First-principles data

Crystal	Space group	Case	expt.	Functional	Remark	Calculated minimum vertical band gap [eV]
monoclinic AlLuLa2O6	Pm	-	-	HSE03	-	4.654
rhombohedral BiSbSeTe2	R3m	under uniaxial strain of +1.2% in the [0001] direction	-	GLLB-SC	-	0.268
cubic barium zirconate	Pm-3m	-	smallest direct gap = 4.89 eV (cubic perovskite, UV-visible transmittance)	WC	-	3.324
tetragonal TiSrN2	P4/nmm	P = 5 GPa	TiSrN2 (P4/nmm) at ambient pressure: band gap = 1.63 eV (polycrystal, optical absorption edge)	HSE06	-	1.813
NaLiNb2Se6	R3	-	-	HSE03	-	1.046
rhombohedral SnPbP2	R3m	-	-	HSEsol	-	1.449
defect chalcopyrite mercury thiogallate	-	-	smallest direct gap = 2.84 eV (thiogallate, 300 K, optical)	PBEsol	-	1.603
monoclinic ordered Sn0.2Si0.8	Cm	-	-	PBE	doubtful: the gap is so narrow that the bands may be crossed or inverted	0.255
In2CrO6	P-31m	+3% uniaxial strain along [0001]	-	PBEsol0	-	2.312
trigonal Al2Ga5InSe8	P3m1	(0001) plane strained biaxially by +3%, remaining dimensions unchanged	-	PBE+D3(BJ)	-	0.420
rhombohedral InSbSe2Te	R3m	constrained to the BiSbSe2Te lattice	-	GW (G0W0 from PBE)	-	1.248
cubic ZrO2	Fm-3m	-	ZrO2 (monoclinic, P21/c): smallest direct gap = 5.3 eV (electron energy loss spectroscopy)	PBE	-	3.737
2H-WSSe	-	(0001) biaxial strain, ε = -2%	WSSe (alloy, P63/mmc): optical gap = 1.77 eV (1 layer, micro-photoluminescence peak)	LDA	-	1.912
monoclinic ordered Sn0.5Si0.5O2	P2	P = 3 GPa	-	PBE	-	2.300
tetragonal ordered Mg0.75Zn0.25O	P4/mmm	-	-	WC	-	3.518
trigonal ordered In0.5Al0.5Sb	P3m1	-	-	GW (G0W0 from PBE)	-	1.009
zinc-blende gallium nitride	-	-	band gap = 3.28 eV (zincblende, 0 K)	B3LYP	-	2.993
rhombohedral ZnMg6O7	R-3m	(0001) biaxial strain, ε = -1.2%	-	PBE	-	3.408
enargite-type copper selenophosphate	-	-	band gap = 1.35 eV (optical band gap)	HSEsol	-	1.070
rhombohedral TaAgS3	R3c	-	-	PBE0@PBE	-	2.599
trigonal zinc chloride (ZnCl2)	P-3m1	-	-	HSEsol	-	5.691
γ-HAlO2	Cmc21	(010) plane strained biaxially by +1.6%, remaining dimensions unchanged	-	HSE06@PBE	-	7.039
tetragonal strontium aluminum tantalate (Sr2AlTaO6)	P4/mmm	(110) biaxial strain, ε = +1.5%	-	HSE06@PBE	-	3.487
trigonal Sn3S5Se	P3m1	uniaxial [11-20] strain of +2%, laterally clamped	-	PBE0@PBE	-	2.488